Computed values

MoCl₆ (space group Im3̄m) / r²SCAN / hole mass (harmonic mean over directions) 3.232 m_e
Fe₃SO₆ (space group R3) / PBEsol / density of states within about 0.2 eV of the Fermi level 0.713 states/eV per atom / spin polarisation near the Fermi level -82.21 % / largest spin moment on one atom 3.605 μB
Si₃C (space group R3m), at p = 15 GPa / PBEsol / volume 12.7 Å³ per atom
CdZn₂Te₃ (space group Imm2) / MACE-MPA-0 (machine-learned potential) (remark: without LO-TO splitting) / top optical phonon 164 cm⁻¹
La₂Ti₂O₇ pyrochlore, +0.5% uniaxial deformation along [110] / r²SCAN / calculated band gap 3.27 eV [experiment: unstrained La2Ti2O7 (monoclinic perovskite, P21): band gap = 3.8 eV]
CdCoO₃ (space group P4/mmm), at p = 8 GPa / PBEsol / lattice constant a 3.585 Å / lattice constant c 3.819 Å / density 7.421 g/cm³ / mean distance to the nearest neighbour 1.964 Å / shortest distance from Co to its first shell of neighbours 1.793 Å / longest distance from Co to its first shell of neighbours 1.909 Å
Sb₈Te₃Se₉ (space group Pm) / PET-OMat-S+D3(BJ) (machine-learned potential) (remark: without LO-TO splitting) / top optical phonon 207 cm⁻¹
Li₂WO₄ (space group Fd3̄m), (001) biaxial strain, ε = -1.2% / PBEsol / static permittivity 9.9 [experiment: unstrained Li2WO4 (rhombohedral, R-3): static permittivity = 5.5 (ceramic, microwave frequency)]
Sn₂Re₂S₇Se (space group P3m1) / PBE+D3(BJ) / volume 20.0 Å³ per atom
CoAu₂CuSn₄ (space group P2/m), -0.75% uniaxial deformation along [001] / SevenNet-l3i5 (machine-learned potential) / volume 20.6 Å³ per atom
Rb₂AgTaS₄ (space group Fddd) / PBEsol / calculated smallest direct gap 2.537 eV
Co₄Ni₄Si₃Ge (space group Pm), -1% uniaxial deformation along [010] / GFN1-xTB (tight binding) / energy relative to the unstrained cell 0.195 meV/atom / uniaxial stress, positive in tension -0.672 GPa
WMoSi₄ (space group Cmme) / rVV10 / calculated band gap 0.00 eV
Mo₂SSe₃, atomically thin sheet, ε_xx = +3%, other strain components zero, x ∥ shortest lattice vector / HSE06@PBE / calculated band gap 1.97 eV
Ta₂O₅ (space group Cmmm) / PBE / volume 14.1 Å³ per atom [experiment: Ta2O5 (Pmmm): volume = 12.73 Å³/atom (diffraction)]
SiO₂ (space group C222₁) / WC / calculated band gap 5.72 eV [experiment: SiO2 (P3221): optical gap = 8.5 eV (the onset of absorption, not the exciton's peak, at 80 K, by optical absorption, on a single crystal)]
Ga₇PAs₅Sb (space group R3m) / GFN1-xTB (tight binding) / shear modulus (Hill average) 26.68 GPa / Young's modulus (Hill average) 69.37 GPa / elastic constant C11 95.86 GPa / elastic constant C12 43.04 GPa / elastic constant C13 32.72 GPa / elastic constant C33 111.2 GPa
YScInN3 (space group P3m1) / r²SCAN / volume 12.9 Å³ per atom
bcc Co / PBE / net moment 1.73 μB per atom [experiment: saturation moment per atom = 1.41 μB (bcc)]
M'-LuTaO₄, (001) biaxial strain, ε = +2% / PET-OMat-S (machine-learned potential) (remark: doubtful: this method may have relaxed the cell to another structure than the given one) / energy relative to the unstrained cell 7.984 meV/atom / mean in-plane stress, positive in tension 5.001 GPa
ZrRuSi (space group P6̄2m), (0001) biaxial strain, ε = -3% / r²SCAN / density of states within about 0.2 eV of the Fermi level 0.446 states/eV per atom
ZrI₄ (space group P2/c) / HSE06 / calculated band gap 2.56 eV
AgCuAl2 (space group P4mm) / rev-vdW-DF2 (remark: doubtful) / mean Fermi velocity 8.945 10⁵ m/s
InNbO₄ (space group Cmmm), at p = 15 GPa / PBEsol / volume 11.4 Å³ per atom [experiment: InNbO4 (P2/c) at ambient pressure: volume = 11.96 Å³/atom (diffraction)]